We ran r²SCAN+rVV10 on NaNbSiSb (space group P4/nmm) and found that its formation energy per atom is -0.38 eV per atom.

We ran HSE06 on RbSr$_{3}$Cu$_{11}$CoO$_{16}$ (space group Cm) and found that its formation energy per atom is -1.18 eV per atom.

We ran HSE06 on Ba$_{2}$NbN$_{3}$ (space group C2/c) and found that its formation energy per atom is -1.09 eV per atom.

We ran r2SCAN on Zn$_{2}$InO$_{2}$(BO$_{3}$) (space group Pbam) and found that its formation energy per atom is -1.96 eV per atom.

We ran r2SCAN on Ni$_{13}$Pd$_{4}$Zn$_{2}$In$_{5}$N$_{4}$ (space group P4/mmm) and found that its formation energy per atom is -0.22 eV per atom.

When SrBi$_{2}$O$_{4}$ (space group C2/m) is calculated with r²SCAN+rVV10, the formation energy per atom is -1.90 eV per atom.

We ran r²SCAN+rVV10 on CsCuSe$_{2}$ (space group Cmcm) and found that its formation energy per atom is -0.64 eV per atom.

When Mn$_{2}$ScSbO$_{6}$ (space group R3) is calculated with r²SCAN+U, the formation energy per atom is -2.42 eV per atom.

When BeS (F-43m) is measured, the formation enthalpy is -233 kJ/mol (298 K, thermochemical tables). We ran r²SCAN+rVV10 on zinc-blende beryllium monosulfide and found that its formation energy per atom is -1.24 eV per atom.

We ran r2SCAN on Rh$_{3}$Sn (space group Pm-3m) and found that its formation energy per atom is -0.24 eV per atom.

We ran r2SCAN on Sr$_{16}$Ta$_{7}$MoO$_{24}$N$_{7}$F (space group Pm) and found that its formation energy per atom is -2.76 eV per atom.

When Cs$_{2}$Ge$_{2}$SiO$_{7}$ (space group Pmn2$_{1}$) is calculated with r²SCAN+rVV10, the formation energy per atom is -2.22 eV per atom.

When In15IrO24 (space group R-3) is calculated with HSE06, the formation energy per atom is -1.57 eV per atom.

When Be$_{8}$BCl$_{3}$F$_{16}$ (space group P2) is calculated with r2SCAN, the formation energy per atom is -3.14 eV per atom.

When CuGePS (space group Pca21) is calculated with r2SCAN, the formation energy per atom is -0.29 eV per atom.

We ran r2SCAN on Co$_{16}$Al$_{15}$B (space group Cmmm) and found that its formation energy per atom is -0.47 eV per atom.